| formula | symmetry | system | functional | cell volume per atom [Å³/atom] | experiment |
|---|---|---|---|---|---|
| V₄TiC₅ | R3̄m, no. 166 | -2% biaxial strain in the (0001) plane | PET-OMAD-S (machine-learned potential) | 8.7 | - |
| CoGe₂ | I4/mcm, no. 140 | - | HSE06 hybrid DFT | 13.4 | - |
| CrZr₂NbN₄ | I4̄m2, no. 119 | - | r2SCAN meta-GGA | 11.1 | - |
| Rb₂NbBr₆ | C2/m, no. 12 | - | r2SCAN meta-GGA | 33.1 | - |
| C₆H₈O₄ | P1, no. 1 | +1.2% biaxial strain in the (010) plane | r²SCAN+D3(BJ) | 8.7 | unstrained C6H8O4 (P1): volume 9.21 Å³/atom (293 K, diffraction) |
| Mg2PN3 | Cmc21 | - | N12 | 10.5 | volume 10.87 Å³/atom (diffraction) |
| CuRu₄Ni₃ | P2/m, no. 10 | - | r2SCAN meta-GGA | 12.3 | - |
| YHfN₂ | R3̄m, no. 166 | - | mBEEF | 12.7 | - |
| CsClF | I4/mmm, no. 139 | - | BEEF-vdW | 31.4 | - |
| CuInHf₂O₆ | R3, no. 146 | - | DFT (PBEsol) | 12.3 | - |
| FeCo₃Pt | P2₁/m, no. 11 | - | EAM (force field) | 11.7 | - |
| Fe₂Si | P6̄2m, no. 189 | - | r2SCAN meta-GGA | 11.5 | - |
| orthorhombic-I HfO₂ | Pbca, no. 61 | -1% uniaxial strain along [100] | PET-OMAD-S (machine-learned potential) | 10.8 | unstrained HfO2 (Pbca): volume 11.04 Å³/atom (diffraction) |
| Ni2B3 | P63/mmc | - | r2SCAN meta-GGA | 8.3 | - |
| CuIn4GaO8 | F-43m | - | DFT (PBEsol) | 12.7 | - |
| cubic Mg₂Ge | - | +2% biaxial strain in the (111) plane | DFT (PBEsol) | 22.1 | - |
| MoP | P6₃/mmc, no. 194 | +1% biaxial strain in the (0001) plane | r2SCAN meta-GGA | 14.7 | unstrained MoP (P-6m2): volume 14.35 Å³/atom (diffraction) |
| TaNb₃W₂Mo₆ | Immm, no. 71 | at 12 GPa | SevenNet-0 (machine-learned potential) | 15.9 | - |
| Hf₅Ga₂C₃ | R3̄m, no. 166 | +1.6% biaxial strain in the (10-10) plane | MACE-MPA-0 (machine-learned potential) | 16.0 | - |
| ZrTi₃B₂ | P1̄, no. 2 | +0.75% biaxial strain in the (100) plane | DFT (PBEsol) | 13.8 | - |
| CdAu4As2 | R-3m | - | DFT (PBEsol) | 18.3 | - |
| Mg₂Si₂SbPAs₂ | C2, no. 5 | - | r2SCAN meta-GGA | 24.2 | - |
| rock-salt SrO | Fm3̄m, no. 225 | +2% biaxial strain in the (110) plane | SCAN | 17.7 | unstrained SrO (Fm-3m): volume 14.99 Å³/atom (diffraction) |
| γ-GaSe | - | at 3 GPa | PET-OMAD-S+D3(BJ) (machine-learned potential) | 21.4 | GaSe (P63/mmc) at ambient pressure: volume 24.24 Å³/atom (diffraction) |